PBE0 predicts that 3R-copper indium oxide (remark: without LO-TO splitting) has a highest phonon wavenumber at q = 0 (without LO–TO splitting) of 678 1/cm. When it is measured, the highest zone-centre phonon is 678 cm⁻¹ (3-layer polytype, powder, Raman). HSEsol predicts that tantalum(V) nitride [Cmcm] (remark: without LO-TO splitting) has a highest phonon wavenumber at q = 0 (without LO–TO splitting) of 924 1/cm. In experiments on Ta3N5 (orthorhombic Ta3N5, Cmcm), the highest zone-centre phonon is 910 cm⁻¹ (film, 300 K, Raman spectroscopy). vdW-DF2 gives B2 cesium iodide (remark: without LO-TO splitting) a highest phonon wavenumber at q = 0 (without LO–TO splitting) of 57 1/cm. Experiment gives it a highest zone-centre phonon of 63.71 cm⁻¹ (measured phonon dispersion). r2SCAN+D3 predicts that schafarzikite (FeSb$_{2}$O$_{4}$) (remark: D3 may have made this false; without LO-TO splitting) has a highest phonon wavenumber at q = 0 (without LO–TO splitting) of 713 1/cm. Experiment gives it a highest zone-centre phonon of 709 cm⁻¹ (polarised Raman). r2SCAN+D4 gives LiF [Fm-3m] (remark: without LO-TO splitting) a highest phonon wavenumber at q = 0 (without LO–TO splitting) of 325 1/cm. Experimentally, it has a highest zone-centre phonon of 305.2 cm⁻¹. r2SCAN+rVV10 predicts that geikielite (magnesium titanate) (remark: without LO-TO splitting) has a highest phonon wavenumber at q = 0 (without LO–TO splitting) of 721 1/cm. As measured, it has a highest zone-centre phonon of 714 cm⁻¹ (powder, 293 K, Raman spectroscopy). BEEF-vdW gives zinc-blende CuCl [F-43m] (remark: without LO-TO splitting) a highest phonon wavenumber at q = 0 (without LO–TO splitting) of 109 1/cm. Experimentally, it has a highest zone-centre phonon of 173 cm⁻¹ (single crystal, 80 K, Raman). r2SCAN0 predicts that titanium nitride (remark: without LO-TO splitting) has a highest phonon wavenumber at q = 0 (without LO–TO splitting) of 554 1/cm. PBE+D3 gives K2CrO4 [Pnma] (remark: without LO-TO splitting) a highest phonon wavenumber at q = 0 (without LO–TO splitting) of 945 1/cm. r2SCAN+D4 predicts that rock-salt barium selenide [Fm$\bar{3}$m] (remark: without LO-TO splitting) has a highest phonon wavenumber at q = 0 (without LO–TO splitting) of 109 1/cm. Measurements on it find a highest zone-centre phonon of 100 cm⁻¹ (infrared reflection TO mode). HSE gives PtSe2 [P-3m1] (remark: it relaxed far from the starting structure; without LO-TO splitting) a highest phonon wavenumber at q = 0 (without LO–TO splitting) of 243 1/cm. GGA-PBE gives scheelite SrWO4 [I41/a] (remark: without LO-TO splitting) a highest phonon wavenumber at q = 0 (without LO–TO splitting) of 899 1/cm. Experiment gives SrWO4 (I41/a) a highest zone-centre phonon of 921 cm⁻¹ (room-temperature Raman scattering). PBEsol, harmonic, on the crystal relaxed again in that predicts that rubidium iron molybdate [P$\bar{3}$m1] (remark: without LO-TO splitting) has a highest phonon wavenumber at q = 0 (without LO–TO splitting) of 946 1/cm. PBE0 gives Ta$_{2}$AlC MAX phase (remark: without LO-TO splitting) a highest phonon wavenumber at q = 0 (without LO–TO splitting) of 695 1/cm. MS2 gives YLF [I4$_{1}$/a] (remark: without LO-TO splitting) a highest phonon wavenumber at q = 0 (without LO–TO splitting) of 466 1/cm. When it is measured, the highest zone-centre phonon is 447 cm⁻¹ (Raman). rev-vdW-DF2 gives chalcopyrite CuInS2 [I-42d] (remark: without LO-TO splitting) a highest phonon wavenumber at q = 0 (without LO–TO splitting) of 308 1/cm. Experiment gives it a highest zone-centre phonon of 328 cm⁻¹ (infrared spectroscopy). BEEF-vdW predicts that 1T-zirconium disulfide [P$\bar{3}$m1] (remark: without LO-TO splitting) has a highest phonon wavenumber at q = 0 (without LO–TO splitting) of 317 1/cm. In experiments on ZrS2 (P-3m1), the highest zone-centre phonon is 335 cm⁻¹ (Raman at room temperature). r2SCAN+D4 gives stannite-type CZTSe (remark: without LO-TO splitting) a highest phonon wavenumber at q = 0 (without LO–TO splitting) of 231 1/cm. Experimentally, Cu2ZnSnSe4 (I-4) has a highest zone-centre phonon of 236 cm⁻¹ (powder, Raman). revPBE predicts that spinel ZnCr2S4 [Fd-3m] (remark: without LO-TO splitting) has a highest phonon wavenumber at q = 0 (without LO–TO splitting) of 360 1/cm. HSE06+D3 predicts that MgAl2O4 spinel [Fd-3m] (remark: without LO-TO splitting) has a highest phonon wavenumber at q = 0 (without LO–TO splitting) of 794 1/cm. When it is measured, the highest zone-centre phonon is 782 cm⁻¹ (cubic spinel, single crystal, Raman spectroscopy). optB88-vdW predicts that cadmium chloride [R$\bar{3}$m] (remark: without LO-TO splitting) has a highest phonon wavenumber at q = 0 (without LO–TO splitting) of 223 1/cm. vdW-DF-cx gives olivine lithium nickel phosphate (remark: without LO-TO splitting) a highest phonon wavenumber at q = 0 (without LO–TO splitting) of 1079 1/cm. revPBE gives AgGaTe2 [I-42d] (remark: without LO-TO splitting) a highest phonon wavenumber at q = 0 (without LO–TO splitting) of 185 1/cm. HSE gives 2H-tin disulfide [P$\bar{3}$m1] (remark: without LO-TO splitting) a highest phonon wavenumber at q = 0 (without LO–TO splitting) of 355 1/cm. In the lab, it shows a highest zone-centre phonon of 339 cm⁻¹ (single crystal, room-temperature far-infrared reflectivity).